Computed values

Task: estimate the r²SCAN result for cubic Li4Co3H12 (space group No. 229).
Answer: mean atomic volume 7 Å³/atom

Task: estimate the r2SCAN+D4 result for tetragonal YTiSi (space group No. 129).
Answer: mean atomic volume 21 Å³/atom

Task: estimate the r2SCAN+rVV10 result for monoclinic W3S14 (space group No. 5) (ISPIN = 1).
Answer: mean atomic volume 24 Å³/atom

Task: estimate the r²SCAN result for hexagonal Cr2P (space group No. 189).
Answer: mean atomic volume 13 Å³/atom
In the lab, Cr2P (Imm2) shows a volume of 12.10 Å³/atom (diffraction).